Computed values

* trigonal LiZrSe<sub>2</sub> (P-3m1), -0.75% uniaxial deformation along [0001]: r2SCAN volume 20.1 Å³/atom
* rhombohedral In<sub>5</sub>N<sub>4</sub>P (R3m), -1.5% uniaxial deformation along [0001]: HSE06 volume 17.1 Å³/atom
* rhombohedral CrRu<sub>2</sub>In (R-3m): PBEsol (remark: not the ground state) volume 14.4 Å³/atom
* rhombohedral ZnIn<sub>4</sub>As<sub>4</sub>S (R3m): PBEsol volume 26.6 Å³/atom
* TiAu2 (I4/mmm), -2.4% biaxial strain in the (100) plane: r2SCAN volume 16.8 Å³/atom [experiment: unstrained TiAu2 (I4/mmm): volume 16.74 Å³/atom (diffraction)]
* tetragonal Mg<sub>4</sub>Bi<sub>2</sub>O (I4/mmm): r2SCAN volume 20.3 Å³/atom
* monoclinic Si<sub>2</sub>GeSn (Cm): GFN1-xTB (tight binding) volume 24.3 Å³/atom
* wurtzite ZnTe, (10-10) plane strained biaxially by -1.2%: rev-vdW-DF2 volume 29.1 Å³/atom [experiment: unstrained ZnTe (P63mc): volume 27.59 Å³/atom (diffraction)]
* orthorhombic MgLaCuZn (Imm2): PET-OMat-S (machine-learned potential) volume 21.3 Å³/atom
* tetragonal Ga<sub>4</sub>PAs<sub>2</sub>Sb (I-4): GFN1-xTB (tight binding) volume 24.7 Å³/atom
* In2Al3AsBi4 (R3m): PBEsol volume 32.3 Å³/atom
* tetragonal Ta<sub>5</sub>Fe (P4/mmm): MACE-MPA-0 (machine-learned potential) volume 17.0 Å³/atom
* BiI6InRb2 (R-3, No. 148): PBEsol volume 46.4 Å³/atom
* tetragonal NbRu<sub>5</sub>Si<sub>4</sub> (P4/mmm): PET-MAD-S 1.6 (machine-learned potential) volume 13.0 Å³/atom
* YPd2Al (P63/mmc), at 12 GPa: HSE06 volume 17.2 Å³/atom
* cubic MgLu<sub>3</sub>O (Pm-3m): LDA volume 19.3 Å³/atom
* cubic Mn<sub>3</sub>ZnC (Pm-3m), (110) plane strained biaxially by -1.2%: r2SCAN volume 12.3 Å³/atom
* rhombohedral NaMnCl<sub>3</sub> (R-3): HSE06 volume 23.8 Å³/atom [experiment: volume 23.36 Å³/atom (diffraction)]
* orthorhombic BaSbBi (Cmmm), 4.5 GPa: PBEsol volume 30.7 Å³/atom
* Y3Pt2Zn (P4/mmm): r2SCAN+rVV10 volume 21.3 Å³/atom
* trigonal Pd<sub>2</sub>Ga<sub>3</sub> (P-3m1): LAK volume 17.2 Å³/atom
* monoclinic Ag<sub>2</sub>HgGaF<sub>6</sub> (C2/m): LDA volume 12.5 Å³/atom
* tetragonal Cs<sub>2</sub>AuH<sub>5</sub> (I4mm): PET-OMAD-S (machine-learned potential) volume 22.1 Å³/atom
* tetragonal ScTi<sub>2</sub>Si<sub>2</sub> (P4/mbm): HSE06 volume 16.1 Å³/atom